{"compound": "AgInSeS", "space_group": "I212121", "method": "DFT-HSE06", "calculated least direct gap [eV]": 1.23, "calculated band gap with spin-orbit coupling [eV]": 1.21}
{"compound": "WNb2Ti3O14", "space_group": "P2_1/m, monoclinic", "method": "DFT-HSE06", "calculated least direct gap [eV]": 3.55, "calculated band gap with spin-orbit coupling [eV]": 2.69}
{"compound": "strontium hafnium selenide (SrHfSe3)", "space_group": "Pnma, orthorhombic", "method": "HSE06+D3", "calculated least direct gap [eV]": 0.72, "calculated band gap with spin-orbit coupling [eV]": 0.65, "density [g/cm³]": 6.86, "energy above competing phases [meV/atom]": -12}
{"compound": "SnZnO2", "space_group": "Pnnm, orthorhombic", "method": "DFT-HSE06", "calculated least direct gap [eV]": 3.43}
{"compound": "cadmium thiogallate (CdGa2S4)", "space_group": "C2, monoclinic", "method": "HSEsol", "calculated least direct gap [eV]": 2.92, "density [g/cm³]": 4.05, "energy above competing phases [meV/atom]": 26, "measured": "CdGa2S4 (defect chalcopyrite, I-4): density = 4.03 g/cm³; CdGa2S4 (thiogallate, I-4): smallest direct gap = 3.25 eV (300 K, forbidden transition, optical)"}
{"compound": "HfPbO4", "space_group": "P2/c, monoclinic", "method": "DFT-HSE06", "calculated least direct gap [eV]": 3.25}
{"compound": "BaSr2O6", "space_group": "C2/m, monoclinic", "method": "DFT-HSE06", "calculated least direct gap [eV]": 4.17, "calculated band gap with spin-orbit coupling [eV]": 4.16}
{"compound": "cadmium perrhenate (CdRe2O8)", "space_group": "Pa-3, cubic", "method": "DFT-HSE06", "calculated least direct gap [eV]": 6.04, "density [g/cm³]": 4.90, "energy above competing phases [meV/atom]": 9, "measured": "CdRe2O8 (phase not stated): density = 5.99 g/cm³"}
{"compound": "AlSbO4", "space_group": "Pnc2", "method": "r2SCAN+rVV10", "calculated least direct gap [eV]": 2.98}
{"compound": "hexagonal yttrium fluorosulfide", "method": "DFT-HSE06", "calculated least direct gap [eV]": 4.36, "calculated band gap with spin-orbit coupling [eV]": 3.53}
{"compound": "Cu3KS2", "space_group": "R-3m, rhombohedral", "method": "DFT-r2SCAN", "calculated least direct gap [eV]": 1.02, "measured": "Cu3KS2 (C2/m): band gap = 1.46 eV (powder, UV-vis absorption)"}
{"compound": "rubidium auride (RbAu)", "space_group": "P6_3/mmc, hexagonal", "method": "DFT-HSE06", "calculated least direct gap [eV]": 3.23, "calculated band gap with spin-orbit coupling [eV]": 3.17}